First-principles data

formula	symmetry	system	experiment	theory	remark	result
RbBiCdTe3(010)	Cmcm	-	-	r2SCAN+rVV10	may be polar	γ_surf 0.55 J/m^2
Cs16SeF15	Fm-3m	(111) surface	-	r2SCAN	-	γ_surf 0.10 J/m^2
K2Ti4O9	C2/m	-	-	r2SCAN	-	ΔE_f -3.12 eV/atom
BaPd2Bi2	P21/m	-	-	r2SCAN+rVV10	-	ΔE_f -0.71 eV/atom
strontium zinc tungstate(10-1)	P21/c	-	-	band alignment in G0W0 (on r2SCAN's bands)	about 1.4 eV less on a face of like energy	G0W0 ionization potential 7.67 eV; G0W0 electron affinity of the most stable surface 2.65 eV
NiAlGe	F-43m	-	-	r2SCAN+rVV10	-	net magnetic moment μ 0.00 μ_B/atom
stannous telluride	Pnma	tellurium vacancy (V_Te)	-	a hydrogen-like model (on r2SCAN+rVV10's band mass)	a hydrogen-like estimate	DD-RSH-CAM depth of the deepest anion vacancy defect level, measured from the nearer of the VBM and CBM 0.01 eV; donor level below the CBM (DD-RSH-CAM) 0.00 eV
NiCuAl	P-3m1	(11-20) surface, no spin	-	r2SCAN	-	vacuum work function 4.84 eV
Sr2VO(PO4)2	Cc	-	-	r2SCAN	-	G 57 GPa; E 144 GPa
ScZr2Bi	Cmcm	-	-	PBEsol	-	net magnetic moment μ 0.00 μ_B/atom
NiSi3P4	I-42m	(102) surface	-	HSE06, as a correction to r2SCAN+rVV10	-	HSE06 ionization potential 5.53 eV; hybrid-functional (HSE06) electron affinity at the most stable facet 4.63 eV
La4As2O	I4/mmm	-	-	r2SCAN+rVV10	-	mean atomic volume 26.0 Å³/atom
La2Pd3Ga2	Cmcm	-	-	r2SCAN	-	ΔE_f -0.87 eV/atom
Zn4Sn4O11	P1	neutral oxygen vacancy (V_O), O-rich	-	r2SCAN	-	formation energy E_f 2.90 eV
magnesium wolframate	Cmmm	-	MgWO4 (wolframite, monoclinic, P2/c): band gap 4.06 eV	r2SCAN	-	calculated band-gap energy 1.64 eV
Ta4C3N	Pm-3m	(100) surface	-	r2SCAN	on the TaC side of (100), N next to Ta, H to C	adsorption energy ΔE_ads of NH3 dissociated into neighboring fragments, calculated with r2SCAN -0.29 eV
Mg4Te3S	Pmm2	-	-	HSE06+D3	-	net magnetic moment μ 0.00 μ_B/atom
monoclinic lanthanum nickel manganese oxide	-	-	-	HSE06	-	calculated min. direct gap 3.56 eV; density 6.99 g cm⁻³; formation energy ΔE_cp relative to the most competing phases -54 meV per atom
zircon-type thorium orthogermanate	-	-	-	HSE06	-	net magnetic moment μ 0.00 μ_B/atom
SiPN3	P21	-	-	r2SCAN	-	density 3.00 g cm⁻³; formation energy ΔE_cp relative to the most competing phases 10 meV per atom; cohesive energy E_c 5.30 eV/atom
Zn8Ge4Si4P15N	P1	-	-	r2SCANh	-	net magnetic moment μ 0.00 μ_B/atom
BeCdGe2P4	I-4	-	-	HSE06	-	net magnetic moment μ 0.00 μ_B/atom
Ag3PO4	P-43n	(100) surface	-	r2SCAN+rVV10	about 0.4 eV more on a face of like energy; a learned potential puts a cut that couldn't be used 0.06 J/m² lower; the crystal distorts in a learned potential	CBM depth below vacuum (semi-local functional) 5.35 eV; semilocal IP 5.90 eV
LaRhIn2(021)	Cmcm	-	-	r2SCAN	-	γ_surf 0.92 J/m^2
MgZrAu4	C2/m	(11-2) surface	-	the study of adsorption in HSE06+D4 (starting from r2SCAN's structures)	-	ΔE_H* (HSE06+D4) -0.35 eV; ΔE_S* (HSE06+D4) -1.75 eV; difference in adsorption energies ΔE_ads(H) − ΔE_ads(S) from D4-corrected HSE06 1.40 eV
Mg2Cd3Se5(100)	I-4m2	-	-	r2SCAN	-	γ_surf 0.44 J/m^2
neodymium orthovanadate	I41/amd	-	-	HSE06 (on a learned potential's structures, which DFT didn't relax again where its forces were small, with any size correction from that potential's own relaxations, and in HSE06's lattice)	here with no correction for the supercell's size	E_m (H_i, 3D, HSE06) 0.68 eV
Hf8SnTe7Se32	C2/m	-	-	HSE06	-	calculated band-gap energy 0.62 eV
La2IrZn3	Cm	-	-	r2SCAN	-	ΔE_f -0.51 eV/atom
Y3BiTe2	P-3m1	-	-	r2SCAN+rVV10	-	density 6.82 g cm⁻³; formation energy ΔE_cp relative to the most competing phases 19 meV per atom; cohesive energy E_c 4.85 eV/atom; electronic DOS g(E_F) 0.48 per eV per atom
Ti3ON3(100)	I-43m	-	-	r2SCAN	-	vacuum work function 3.91 eV
Hg2CdS3	Cc	sulfur vacancy (V_S)	-	the study of a defect in DD-RSH-CAM (with r2SCAN+rVV10's lattice and size correction)	-	DD-RSH-CAM depth of the deepest anion vacancy defect level, measured from the nearer of the VBM and CBM 0.08 eV; donor level below the CBM (DD-RSH-CAM) 0.08 eV